DFT results

1. Zr$_2$CoGe$_2$ (space group C2/m, monoclinic): DFT (PBEsol) volume 16.4 Å³/atom
2. Cu$_2$ZnSiSe$_2$Te$_2$ (space group C2, monoclinic), Sb atom occupying a Si lattice site (Sb$_{Si}$), 1 in 4: HSE06 hybrid DFT (remark: doubtful: it includes the strain energy of another functional's geometry) substitution energy 1.37 eV
3. BaTa$_2$O$_6$ (barium metatantalate) (space group C2/m, monoclinic): HSE06 hybrid DFT lattice constant a 9.992 Å, lattice constant b 3.902 Å, lattice constant c 7.882 Å, density 6.991 g/cm³, mean distance to the nearest neighbour 1.964 Å, β of the conventional cell 113.0 ° [experiment: BaTa2O6 (hexagonal, P6/mmm): density = 7.65 g/cm³ (experimental density)]
4. orthorhombic barium silicide (space group Pnma, orthorhombic), Cu atom occupying a Si lattice site (Cu$_{Si}$) (site 2 of 3), 1 in 16: r2SCAN meta-GGA theoretical widest gap near the Fermi level 0.257 eV, theoretical gap between filled and empty levels 0.000 eV [experiment: undoped BaSi2 (orthorhombic, BaSi2 type, Pnma): band gap = 1.3 eV (300 K, indirect; one of two listed values)]
5. SrCaAs2P4 (space group P1): DFT (PBEsol) (remark: doubtful: the gap is so narrow that the bands may be inverted) hole mass (harmonic mean over directions) 0.367 m_e
6. Ga$_3$AlPAs$_3$ (space group Pc, monoclinic), Be atom occupying an Al lattice site (Be$_{Al}$), 1 in 4: TM (remark: doubtful: it includes the strain energy of another functional's geometry) substitution energy 0.69 eV
7. Zr$_2$Nb$_2$C$_3$(11$\bar{2}$0) (space group R$\bar{3}$m, rhombohedral), 4.8 Å film: DFT (PBEsol) surface energy 2.98 J/m2
8. PbZrO$_3$ (lead zirconium oxide) (space group R$\bar{3}$c, rhombohedral): r2SCAN meta-GGA volume 14.2 Å³/atom [experiment: PbZrO3 (Pbam): volume = 14.27 Å³/atom (100 K, diffraction)]
9. ZrSSe (space group Pmn2$_1$, orthorhombic), free-standing 2D crystal, 3 layers: TASK ionization potential 6.34 eV
10. InGaAl₄P₆ (space group P3m1), neutral vacancy on the Al sublattice (site 4 of 4), simulation box of 48 atoms: DFT-LDA (remark: doubtful: the moment doesn't fit the electron count, so bands are partly filled on this k-mesh) theoretical widest gap near the Fermi level 0.854 eV, theoretical gap between filled and empty levels 0.000 eV
11. Hf$_2$MnRh (space group P4/mmm, tetragonal), Cu atom occupying a Mn lattice site (Cu$_{Mn}$), 1 in 8: MACE-MPA-0 (machine-learned potential) substitution energy 0.64 eV
12. hexagonal germanium oxide: HSE06 hybrid DFT formation energy -1.74 eV/atom [experiment: formation enthalpy = -131.7 kcal/mol (quartz type)]
13. SrAl2O4 (space group C2): HSE06+BSE refractive index at 589 nm with excitons 1.766 [experiment: SrAl2O4 (P21): refractive index = 1.649 (at 589 nm, least principal value)]
14. SrMgZnF6 (space group P312): DFT (PBEsol) mean electronic relative permittivity 2.161, long-wavelength refractive index (mean over directions) 1.470, birefringence (extraordinary less ordinary index) -0.010
15. AgAuCu$_2$In$_8$ (space group I4/mmm, tetragonal): DFT (PBEsol) volume 21.9 Å³/atom
16. WPd$_2$Ag(1 1 0) (space group P4/mmm, tetragonal), 3.9 Å film: PBEsol+DMFT largest lasting moment of a d shell in the paramagnet 0.020 μB, largest instantaneous moment of a d shell 0.729 μB, mass enhancement of the quasiparticles 1.017